Calculated properties

Within DFT (LDA), the (001) surface plane of orthorhombic MnP (space group Pnma) (d_slab = 11.7 Å) is found to have a net magnetic moment of 0.77 μB per atom.
The (111) surface plane of L12 Fe₃Ni (d_slab = 6.0 Å) was studied in DFT-PBEsol, where its net magnetic moment equals 2.18 μB per atom.
Within WC, the (100) surface plane of FeCo₂Ni (space group I4̄m2) (d_slab = 3.5 Å) is found to have a net magnetic moment of 1.81 μB per atom.
The (101̄0) surface plane of MnZnSe₂ (space group P3̄m1) (d_slab = 6.5 Å) was studied in DFT (LDA), where its net magnetic moment equals 1.22 μB per atom.
Within DFT-PBE, NiFe (space group R3̄m) is found to have a net magnetic moment of 1.64 μB per atom. As measured, NiFe (alloy, Fm-3m) has a saturation moment per atom of 1.64 μB (magnetic induction).
A thin film exposing the (111) face of Ni₃Fe (ca. 8 Å thick, outermost nickel exchanged for palladium) was studied in DFT-PBEsol (remark: doubtful), where its net magnetic moment equals 0.17 μB per atom.
VSe₂ (space group P3̄m1) was studied in vdW-DF, where its net magnetic moment equals 0.19 μB per atom.
ordered Hf₀.₅Ti₀.₅MoO₄ (space group Pmmm) was studied in DFT-PBE, where its net magnetic moment equals 0.33 μB per atom.
Ni was studied in revTPSS (remark: doubtful: the cell isn't fully relaxed), where its net magnetic moment equals 0.65 μB per atom. When Ni (Fm-3m) is measured, the saturation moment per atom is 0.61 μB (fcc).
Within DFT-PBE, the (112̄0) surface plane of RhCo (space group R3̄m) (d_slab = 4.0 Å) is found to have a net magnetic moment of 1.40 μB per atom.
CuNi3 (space group Pm-3m) was studied in WC, where its net magnetic moment equals 0.38 μB per atom.
Within AM05, a (100) film of VO2 (about 9 Å thick) is found to have a net magnetic moment of 0.33 μB per atom.
Within DFT-PBEsol, WTi3O8 (space group C222) is found to have a net magnetic moment of 0.10 μB per atom.
Within DFT-PBEsol, the (112̄0) surface plane of CoFe (space group R3̄m) (d_slab = 6.2 Å) is found to have a net magnetic moment of 2.20 μB per atom.
orthorhombic GdScO₃ was studied in DFT-PBE, where its net magnetic moment equals 1.40 μB per atom.
The (110) surface plane of CoPd₂Ni (space group Pmm2) (d_slab = 8.5 Å) was studied in RPBE, where its net magnetic moment equals 0.83 μB per atom.
Within DFT-PBEsol, the (100) surface plane of FeCoPt (space group Imm2) (d_slab = 3.9 Å) is found to have a net magnetic moment of 1.77 μB per atom.
Within PBE+rVV10L, Fe8SnGeSi6 (space group R3) is found to have a net magnetic moment of 0.51 μB per atom.
Within DFT (r2SCAN), a thin film exposing the (001) face of CoRu (ca. 12 Å thick, outermost ruthenium exchanged for aluminum) is found to have a net magnetic moment of 0.78 μB per atom.
2H-BaMnO3 (space group P63/mmc) was studied in LAK, where its net magnetic moment equals 0.60 μB per atom.
The (110) surface of Co2PtAl (space group Pmmm) (8.5 Å film) was studied in revPBE, where its net magnetic moment equals 0.75 μB per atom.
Within DFT (r2SCAN), the (001) surface plane of RuCo₅ (space group P2/m) (d_slab = 12.4 Å) is found to have a net magnetic moment of 1.67 μB per atom.
The (101̄1) surface plane of Fe₂Ni₃ (space group R3̄m) (d_slab = 4.3 Å) was studied in DFT-PBEsol, where its net magnetic moment equals 1.55 μB per atom.
CeTe3 (space group Cmcm) was studied in PBE+D3(BJ), where its net magnetic moment equals 0.17 μB per atom.